Simulation summary

Crystal	Symmetry	Case	Theory	Remark	Result	lab value
In$_{2}$LaNaI$_{6}$	R3	-	optPBE-vdW	-	theoretical E$_{g}$^dir 2.425 eV	-
orthorhombic Ba$_{3}$ZrTi$_{2}$O$_{9}$	Amm2	under biaxial strain of -1% in the (001) plane	DFT-PBEsol	-	theoretical E$_{g}$^dir 2.171 eV	-
orthorhombic BaRuN$_{3}$	Cmcm	-	DFT (r2SCAN)	-	electronic DOS in a window of about ±0.2 eV centered on the Fermi energy 0.324 states/eV per atom	-
monoclinic PdNiGe$_{2}$	P2$_{1}$/m	-	rev-vdW-DF2	-	theoretical VBM–CBM gap 0.0 eV	-
t-LaVO$_{4}$	-	under biaxial strain of +2.25% in the (001) plane	MS0	-	theoretical VBM–CBM gap 3.6 eV	LaVO4 (P21/c): optical gap = 3.4 eV (roughly, from a Tauc plot that assumes an indirect gap, at room temperature, by diffuse reflectance, on a polycrystal)
trigonal Al$_{6}$Se$_{5}$S	P3m1	under biaxial strain of +3% in the (0001) plane	HSE06+D3	-	relative change in the (0001) interplanar spacing -1.811 %	-
tetragonal RhPd$_{4}$Zn$_{5}$	P4/mmm	ε = +3% along [001], all other strain components zero	vdW-DF2	-	electronic DOS in a window of about ±0.2 eV centered on the Fermi energy 0.377 states/eV per atom; strain energy E$_{s}$ 5.810 meV/atom; tension-positive uniaxial stress 3.688 GPa	-
tetragonal Ag$_{4}$SO$_{5}$	I4/m	-	hybrid DFT (HSE06)	-	theoretical VBM–CBM gap 0.0 eV	-
kesterite Cu$_{2}$ZnSiS$_{4}$	I-4	-	DFT (r2SCAN)	-	theoretical E$_{g}$^dir 2.032 eV	Cu2ZnSiS4 (wurtz-stannite, Pmn21): smallest direct gap = 3.39 eV (single crystal, E perpendicular to c, extrapolated to 0 K, piezoreflectance)
monoclinic Ge$_{3}$Sn$_{3}$Si$_{2}$	Cm	under biaxial strain of +1% in the (001) plane	DFT (r2SCAN)	-	theoretical VBM–CBM gap 0.3 eV	-
tetragonal FePt$_{3}$	I4/mmm	-	DFT-PBEsol	-	mass per unit volume 18.59 g/cm³; ⟨d$_{NN}$⟩ 2.725 angstrom; lattice parameter along the a axis 3.856 angstrom; lattice parameter c 7.703 angstrom; average nearest-neighbor distance at the 12-coordinate Pt site 2.725 angstrom	FePt3 (isoferroplatinum, Pm-3m): density = 18.41 g/cm³ (calculated from X-ray cell)
As4Te3	R-3m	+0.8% biaxial strain in the (0001) plane	PET-OMAD-S (machine-learned potential)	-	strain energy E$_{s}$ 0.702 meV/atom; average of the two in-plane principal stresses (tension taken as positive) 0.576 GPa	-
orthorhombic MoSn$_{2}$	Fddd	-	DFT-PBEsol	-	electronic DOS in a window of about ±0.4 eV centered on the Fermi energy 0.517 states/eV per atom; G$_{VRH}$ 71.60 GPa; E$_{Hill}$ 181.5 GPa; ν$_{H}$ 0.268; longitudinal wave velocity of the polycrystalline aggregate 4.993 km/s; transverse sound velocity v$_{t}$ of the polycrystalline aggregate 2.813 km/s	-
triclinic AlTeF	P-1	-	r²SCAN+D3(BJ)	-	mean atomic volume 23 Å³/atom	-
ZnHg2SSe2	P3m1	-	DFT (r2SCAN)	-	lattice parameter along the a axis 3.887 angstrom; lattice parameter c 9.730 angstrom; mass per unit volume 8.564 g/cm³; ⟨d$_{NN}$⟩ 2.727 angstrom; shortest Hg–neighbor distance in the first coordination shell 2.822 angstrom; largest Hg–ligand distance in the first coordination shell 2.855 angstrom	-
tetragonal Ca$_{2}$ZrO$_{2}$Se$_{2}$	I4/mmm	-	hybrid DFT (HSE06)	-	bulk modulus 81 GPa	-
Sc2Sn3N4	P-3m1	-	rSCAN	-	optical reflectance for 589 nm light 23.88 %; 589 nm refractive index 2.422; imaginary part of the refractive index at 589 nm 1.008; 193 nm refractive index 1.734; imaginary part of the refractive index at 193 nm 2.080	-
orthorhombic RbH$_{2}$I	Pmmn	-	SCAN+rVV10	doubtful: it relaxed to a cell whose proportions differ from the given one's by over 8%	conduction-band effective mass 1.02 m0	-
Cs2CeI6	Fm-3m	-	DFT-PBEsol	-	ν$_{H}$ 0.303; longitudinal wave velocity of the polycrystalline aggregate 1.911 km/s; transverse sound velocity v$_{t}$ of the polycrystalline aggregate 1.017 km/s; Debye characteristic temperature from elastic data 95.11 K	-
rhombohedral ScNiCr$_{2}$O$_{6}$	R3	-	MACE-MPA-0 (machine-learned potential)	-	mean atomic volume 10 Å³/atom	-
orthorhombic RePt$_{3}$O$_{6}$	Cmmm	-	hybrid DFT (HSE06)	-	mean atomic volume 11 Å³/atom	-
orthorhombic Na$_{3}$PuO$_{4}$	Fmmm	under biaxial strain of +3.6% in the (001) plane	DFT-PBEsol	doubtful: the result may have an error that comes from the set-up or the analysis	largest Na–ligand distance in the first coordination shell 2.495 angstrom	-
monoclinic C$_{22}$H$_{14}$N$_{2}$O$_{2}$S	C2/c	under biaxial strain of +1.6% in the (100) plane	HSE06+D3(BJ)	doubtful	directional harmonic mean hole mass ⟨1/m$_{h}$*⟩⁻¹ 5.551 m0	-
rhombohedral SrAl$_{2}$As$_{2}$	R-3m	-	SevenNet-l3i5 (machine-learned potential)	-	G$_{VRH}$ 25.00 GPa; E$_{Hill}$ 64.70 GPa; C11 99.28 GPa; C12 35.07 GPa; C13 32.07 GPa; C33 77.89 GPa	-